As measured, ScNiSb (F-43m) has a = 6.065 Å (MgAgAs type (half-Heusler)). When half-Heusler ScNiSb (space group F-43m) is calculated with r²SCAN, the unit cell dimension a is 6.084 Å, the D_calc is 6.649 g/cm^3 and the average distance from each atom to its closest neighbor is 2.634 Å.

We ran PBE on cubic perovskite CsCdF3 (space group No. 221) ((111) biaxial strain, ε = +1%) and found that its m_e* is 0.41 m₀.

We ran GFN1-xTB (tight binding) on a sheet of Nb3WS4Se4 and found that its density of states N(E) averaged over approximately E_F ± 0.2 eV is 0.837 states/eV per atom.

We ran r²SCAN on monoclinic IrPt3Si4 (space group No. 6) ((010) biaxial strain, ε = +1.2%) and found that its unit cell dimension a is 5.578 Å, its b-axis length is 3.549 Å, its length of lattice vector c is 6.061 Å, its D_calc is 12.32 g/cm^3, its average distance from each atom to its closest neighbor is 2.416 Å and its shortest bond length from Ir to its first coordination sphere is 2.404 Å.

We ran HSE06 on hexagonal ordered ScIn0.5Al0.5O3 (space group No. 187) (at 16 GPa) and found that its calculated minimum vertical band gap is 5.057 eV.

We ran r²SCAN+SOC on orthorhombic Au4PbGeP4 (space group No. 38) (remark: doubtful: it includes the strain energy of another functional's geometry) and found that its E_f is -0.08 eV/atom.

We ran PBEsol on rhombohedral Zn2HfSnO6 (space group No. 146) ((11-20) biaxial strain, ε = +0.8%) and found that its m_e* is 0.29 m₀.

In experiments on InAs (wurtzite, P63mc), the band gap is 0.44 eV (nanostructure, 300 K, polarized photocurrent spectroscopy). When wurtzite InAs is calculated with HSE06, the calculated energy gap is 0.52 eV.

Experimentally, Ni (fcc, Fm-3m) has a saturation moment per atom of 0.61 μB (298 K). We ran LDA on hexagonal close-packed Ni and found that its magnetization M is 0.63 μB per atom.

When orthorhombic RuCo5 (space group No. 38) (+3% biaxial (100) strain at constant perpendicular cell length) is calculated with PBE, the density of states N(E) averaged over approximately E_F ± 0.2 eV is 1.124 states/eV per atom, the DOS spin polarization near E_F is -20.11 % and the maximum spin magnetic moment on a single atom is 1.724 Bohr magnetons.

As measured, unstrained GaAs (F-43m) has a volume of 22.59 Å³/atom (diffraction). We ran PBE on cubic GaAs (-1.5% uniaxial strain parallel to [111]) and found that its volume per atom is 23.5 Å3/atom.

We ran PBEsol on orthorhombic LaTaN2O (space group No. 69) and found that its volume per atom is 12.9 Å3/atom.

When rhombohedral MnZrO3 (space group No. 161) is calculated with PBE, the calculated minimum vertical band gap is 2.034 eV.

When Mg2InAl3O8 (space group Cm) (-2.4% biaxial strain in the (100) plane, other dimensions held) is calculated with PBEsol, the calculated energy gap is 3.29 eV.

We ran r²SCAN on orthorhombic Sr3HfSn2O9 (space group No. 65) and found that its D_calc is 6.708 g/cm^3, its average distance from each atom to its closest neighbor is 2.199 Å, its unit cell dimension a is 5.762 Å, its b-axis length is 17.29 Å, its length of lattice vector c is 4.090 Å and its ⟨d⟩ from the Sn site to its 6 NNs is 2.037 Å.

When an atomically thin sheet of Bi2Te2Se (+1.5% in-plane biaxial strain) is calculated with PBE+rVV10L, the m_e* is 0.09 m₀.

Experimentally, Bi (R-3m) has a volume of 35.39 Å³/atom (diffraction). We ran PBE on Bi-IV and found that its volume per atom is 32.5 Å3/atom.

We ran PET-OMat-S (machine-learned potential) on monoclinic MnNbSi2 (space group No. 4) and found that its volume per atom is 14.2 Å3/atom.

In the lab, Si (Fd-3m) at ambient pressure shows a volume of 20.02 Å³/atom (diffraction). When R8 Si (space group R-3) (at 2.5 GPa) is calculated with PBE, the volume per atom is 17.8 Å3/atom.

We ran PET-OMat-S (machine-learned potential) on orthorhombic LiBiI4 (space group No. 74) ((001) biaxial strain, ε = -1%) and found that its volume per atom is 40.3 Å3/atom.

When an atomically thin sheet of GeSe is calculated with LDA, the calculated energy gap is 0.82 eV.

When orthorhombic SrZnOTe (space group No. 63) is calculated with PBE, the calculated minimum vertical band gap is 0.697 eV.

When orthorhombic ZrWS2 (space group No. 25) (-1% uniaxial strain parallel to [010]) is calculated with PBE, the density of states N(E) averaged over approximately E_F ± 0.2 eV is 0.530 states/eV per atom, the avg. Fermi velocity v_F is 4.690 10⁵ m/s and the uniaxial normal stress (compression negative) is -2.383 GPa.

We ran PBE on orthorhombic Ba2Ca3Co2Sb6 (space group No. 55) and found that its maximum spin magnetic moment on a single atom is 1.110 Bohr magnetons.

We ran PBEsol on rhombohedral MnSe (space group No. 166) and found that its highest zone-center phonon frequency of the computed cell is 174.7 cm⁻¹ and its maximum spin magnetic moment on a single atom is 4.082 Bohr magnetons.

We ran LDA on trigonal MnHgS2 (space group No. 156) (lattice fixed to that of CdHgS2) (remark: doubtful) and found that its density of states N(E) averaged over approximately E_F ± 0.2 eV is 0.038 states/eV per atom and its DOS spin polarization near E_F is 43.44 %.

When monoclinic ordered ReSSe0.25Te0.75 (space group No. 6) is calculated with PBE+D3(BJ), the density of states N(E) averaged over approximately E_F ± 0.4 eV is 0.311 states/eV per atom.

When hexagonal Y2AlN3 (space group No. 186) (lattice fixed to that of In2AlN3) is calculated with PBEsol, the C33 is 264.5 GPa and the C44 is 3.37 GPa.

When monoclinic W2MoSi4Ge2 (space group No. 5) ((001) biaxial strain, ε = -1.2%) is calculated with PBE, the strain-induced change in total energy is 4.885 meV atom⁻¹ and the average in-plane normal stress (+ tensile, − compressive) is -4.621 GPa.

We ran PBE+D3(BJ) on hexagonal ordered In0.5Ga0.5S (space group No. 186) (remark: without LO-TO splitting) and found that its maximum zone-center phonon frequency (no LO-TO splitting) is 323 cm⁻¹.

When CsLiZnF4 (space group P4/mmm) is calculated with PBE+D3, the reciprocal of the direction-averaged inverse hole effective mass is 1.614 m₀.

When Cu2FeMo2O8 (space group P-1) is calculated with PBE+U, the maximum spin magnetic moment on a single atom is 3.730 Bohr magnetons.